{"formula": "cubic AlN (aluminium nitride)", "sg": "F-43m", "xc": "TPSS", "mean electron effective mass [electron masses]": 0.36}
{"formula": "WMoSe4", "case": "sheet, -0.5% biaxial strain in its plane", "xc": "GFN1-xTB (tight binding)", "mean electron effective mass [electron masses]": 0.61}
{"formula": "orthorhombic CrVO4", "sg": "Cmcm", "case": "+1.6% biaxial strain in the (010) plane", "xc": "PBEsol", "remark": "not the ground state", "mean electron effective mass [electron masses]": 0.97}
{"formula": "tetragonal GeWO5", "sg": "I4mm", "xc": "r2SCAN", "remark": "doubtful", "mean electron effective mass [electron masses]": 1.07}
{"formula": "β-BiI", "sg": "C2/m", "case": "+4.5% biaxial strain in the (001) plane, other dimensions held", "xc": "revPBE+D3", "mean electron effective mass [electron masses]": 0.23, "measured": "BiI (C2/m): electron mass = 0.15 m_e (2.6e+18 carriers per cm³, in the basal plane, Shubnikov-de Haas cyclotron mass)"}
{"formula": "SrAl2TiO6", "sg": "P4/mmm", "xc": "r2SCAN+rVV10", "mean electron effective mass [electron masses]": 0.97}
{"formula": "Pb2BiNbO6", "sg": "Pmm2", "case": "at 6 GPa", "xc": "mBJ", "mean electron effective mass [electron masses]": 1.49}
{"formula": "monoclinic Cd2Sb2O7 (cadmium pyroantimonate)", "sg": "C2/m", "xc": "r2SCAN", "mean electron effective mass [electron masses]": 0.28}
{"formula": "orthorhombic Lu3GeN3O2", "sg": "Fmm2", "xc": "r2SCAN", "remark": "doubtful", "mean electron effective mass [electron masses]": 0.65}
{"formula": "orthorhombic ordered PbZr0.5Ti0.5O3", "sg": "Pmm2", "xc": "PBE", "remark": "doubtful", "mean electron effective mass [electron masses]": 1.04}
{"formula": "monoclinic SnGeO3", "sg": "C2/m", "xc": "r2SCAN+D3(BJ)", "remark": "doubtful", "mean electron effective mass [electron masses]": 0.34}
{"formula": "trigonal Al3AsSb2", "sg": "P3m1", "case": "(10-10) biaxial strain, ε = -2%", "xc": "PBE", "mean electron effective mass [electron masses]": 0.12}
{"formula": "CaMg3H8", "sg": "Immm", "case": "at 3 GPa", "xc": "PBE+D3(BJ)", "mean electron effective mass [electron masses]": 0.61}
{"formula": "monoclinic Mg5ZnO6", "sg": "C2/m", "case": "+2% biaxial strain in (001), no Poisson relaxation", "xc": "PBE", "mean electron effective mass [electron masses]": 0.31}
{"formula": "Ca2MgCdN2I2", "sg": "Cmm2", "xc": "PBEsol", "mean electron effective mass [electron masses]": 0.27}
{"formula": "rhombohedral SbInSe2Te", "sg": "R3m", "xc": "r2SCAN+D3(BJ)-ATM", "remark": "doubtful: the gap is so narrow that the bands may be inverted", "mean electron effective mass [electron masses]": 0.21}
{"formula": "NaH2As3O9", "sg": "P-1", "xc": "r2SCAN+rVV10", "mean electron effective mass [electron masses]": 0.51}
{"formula": "Sr2TiGeO6", "sg": "Fm-3m", "xc": "PBEsol", "remark": "doubtful", "mean electron effective mass [electron masses]": 1.45}
{"formula": "monoclinic Sn3S4Se2", "sg": "Cm", "case": "(001) biaxial strain, ε = -2.25%", "xc": "LDA", "remark": "doubtful", "mean electron effective mass [electron masses]": 0.31}
{"formula": "BaCaTi2O6", "sg": "P4/mmm", "case": "+3.6% shear strain between [110] and [001]", "xc": "r2SCAN+D3(BJ)-ATM", "mean electron effective mass [electron masses]": 0.61}
{"formula": "Sn2F3I", "sg": "Cmcm", "case": "-0.5% uniaxial strain along [100]", "xc": "LDA", "remark": "doubtful", "mean electron effective mass [electron masses]": 0.57}
{"formula": "Y2O3", "sg": "P-421c", "case": "+2.4% biaxial strain in the (110) plane", "xc": "TPSS", "mean electron effective mass [electron masses]": 0.51}
{"formula": "orthorhombic ordered AlP0.8As0.2", "sg": "Imm2", "case": "uniaxially strained by -1% along [100]", "xc": "PBEsol", "remark": "doubtful", "mean electron effective mass [electron masses]": 0.32}
{"formula": "monoclinic ordered Sc0.25Al0.75N", "sg": "Cm", "xc": "LAK", "mean electron effective mass [electron masses]": 1.12}
{"formula": "tetragonal strontium magnesium tungstate", "case": "uniaxially strained by -1% along [001]", "xc": "LDA", "mean electron effective mass [electron masses]": 1.09}
{"formula": "monoclinic ordered Mg0.5Cd0.25Zn0.25O", "sg": "Cm", "xc": "PBE+D3", "mean electron effective mass [electron masses]": 0.21}
{"formula": "monoclinic PbGe3Se4", "sg": "Pm", "xc": "r2SCAN", "remark": "doubtful", "mean electron effective mass [electron masses]": 0.52}
{"formula": "rock-salt rubidium bromide", "case": "uniaxially strained by -2% along [001]", "xc": "PBE+D3(BJ)", "mean electron effective mass [electron masses]": 0.37}
{"formula": "Na2Ge2Cl3Br3", "sg": "P-4m2", "xc": "PBEsol", "remark": "doubtful: the gap is so narrow that the bands may be inverted", "mean electron effective mass [electron masses]": 0.05}
{"formula": "GeSi11", "sg": "P3m1", "xc": "r2SCAN+SOC", "mean electron effective mass [electron masses]": 0.27}
{"formula": "tetragonal BaPbZr2O6", "sg": "I4mm", "xc": "PBEsol", "remark": "doubtful", "mean electron effective mass [electron masses]": 0.59}
{"formula": "trigonal Li2ZrF6 (dilithium hexafluorozirconate)", "sg": "P-31m", "xc": "RPBE", "remark": "doubtful", "mean electron effective mass [electron masses]": 4.92}